Computed values

Formula  Symmetry  System  measured  Theory  Remark  Result
SnHfSi2O8  No. 65  -  -  r2SCAN  -  calculated density 6.673 g/cm^3; mean nearest-neighbour distance 1.838 Å; cell parameter a 6.309 Å; b-axis length 6.460 Å; cell parameter along the c axis 5.878 Å; mean bond length between the Hf site and its 6 nearest neighbours 2.043 Å
ordered Rb0.75K0.25H  No. 65  -  -  r2SCAN+D3(BJ)  -  volume per atom 25 Å3/atom
ordered CaGa0.5Al0.5  No. 160  lattice fixed to that of Ba2GaAl  -  optB86b-vdW+U  -  D(E) averaged from about 0.2 eV below to about 0.2 eV above E_F 0.482 states/eV per atom; average Fermi velocity 3.657 10⁵ m/s
PdCu4Sb  No. 216  P = 8 GPa  -  PBEsol  -  volume per atom 13 Å3/atom
SrPdH6  No. 166  -  -  r2SCAN  -  harmonic mean of the directional hole effective masses 0.442 mₑ
Rh2CuGe  Fm-3m  -  -  LDA  -  volume per atom 13 Å3/atom
Ta3W  No. 63  -  -  r2SCAN  -  electron-phonon coupling parameter 0.572; mean free path of electrons at room temperature 5.625 nm
BeHg4S5  No. 82  -  -  PBEsol  -  bulk modulus B_0 66 GPa
IrPt2Al2  No. 164  P = 20 GPa  -  PBEsol  without LO-TO splitting  highest-frequency Γ mode without LO–TO splitting 416 cm⁻¹
InGa3PBi3  P3m1  -  -  PBEsol  -  formation energy 0.1 eV/atom
HfRhPtAu  No. 47  -  -  r2SCAN  -  volume per atom 16 Å3/atom
ordered Ga0.25Al0.75N  No. 12  P = 12 GPa  Ga0.25Al0.75N (alloy, wurtzite, P63mc): band gap = 5.25 eV (film, 300 K, deep-UV photoluminescence)  DD-RSH-CAM  -  calculated band-gap energy 5.8 eV
Cs2Al2As2S  No. 12  P = 6 GPa  -  HSE06  without LO-TO splitting  highest-frequency Γ mode without LO–TO splitting 482 cm⁻¹
otavite (CdCO3)  No. 167  P = 1.5 GPa  CdCO3 (otavite, calcite type, R-3c) at ambient pressure: refractive index = 1.612 (at 589 nm, along c)  HSE06+BSE  -  binding energy of the first direct exciton 0.945 eV; refractive index n at 589 nm with electron-hole interaction 1.912
wurtzite InP  P63mc  -3% biaxial strain in the (10-10) plane  -  r2SCAN  -  strain-induced change in total energy 19.63 meV per atom; mean biaxial stress (tension positive) -4.144 GPa
ZrMo2NbN4  No. 123  -  -  HSE06  doubtful: it includes the strain energy of another functional's geometry  formation energy -0.7 eV/atom